hexagonal gallium(II) sulfide was studied in DFT-LDA, where its m_h* (harmonic average over directions) equals 0.360 m_e.
the (11-20) trigonal InGaAsP surface (P3m1) (6.2 Å film) was studied in r2SCAN+D4 (remark: doubtful: it includes the strain energy of another functional's geometry), where its E_surf equals 0.76 J/m^2.
The (010) face of monoclinic lanthanum lutetium oxide (LaLuO3) (P2_1/m) (5.6 Å film) was studied in r2SCAN meta-GGA, where its electron affinity χ equals 1.12 eV.
Within r2SCAN+rVV10, the (111) face of cubic indium (In) (Im-3m) (14.3 Å film) (remark: doubtful: it includes the strain energy of another functional's geometry) is found to have an E_surf of 0.48 J/m^2. Experiment gives In (I4/mmm) a mean surface energy of 0.63 J/m² (generally measured just below melting point).
A sheet of Bi2Sb2Se3Te3 (Pm) (1 layer) was studied in r2SCAN+rVV10 (remark: doubtful: it includes the strain energy of another functional's geometry), where its formation energy equals -0.20 eV per atom.
the (010) orthorhombic ZrTa surface (Cmmm) (14.3 Å film) was studied in DFT (PBEsol), where its E_surf equals 1.77 J/m^2.
monoclinic PdNiSi2 (P2_1) was studied in DFT (PBEsol), where its formation energy equals -0.44 eV per atom.
Within DFT (PBE), Sb(Te)^0 (site 7 of 7) in trigonal GeBiSb3Te7 (P3m1) (36-atom cell, from the pure elements) (remark: doubtful: it includes the strain energy of another functional's geometry) is found to have a formation energy of 0.57 eV.
the (10-10) NiAs-type chromium monotelluride surface (3.6 Å film) was studied in DFT (PBEsol), where its density of states within about 0.2 eV of the Fermi energy equals 0.362 states/eV per atom, its spin polarization around the Fermi energy equals 99.77 % and its maximum spin magnetic moment on a single atom equals 4.379 μB.
triclinic Li9Al4 (P-1) was studied in DFT (PBEsol), where its density of states within about 0.4 eV of the Fermi energy equals 0.264 states/eV per atom.
Within PET-MAD-S 1.6 (machine-learned potential), tetragonal Hf2Au (I4/mmm) is found to have a volume of 20.2 Å3/atom. In the lab, it shows a volume of 20.19 Å³/atom (diffraction).
Within DFT-LDA, a 2D sheet of rhombohedral tungsten disulphide (5 layers) (remark: doubtful) is found to have an electron affinity χ of 3.83 eV.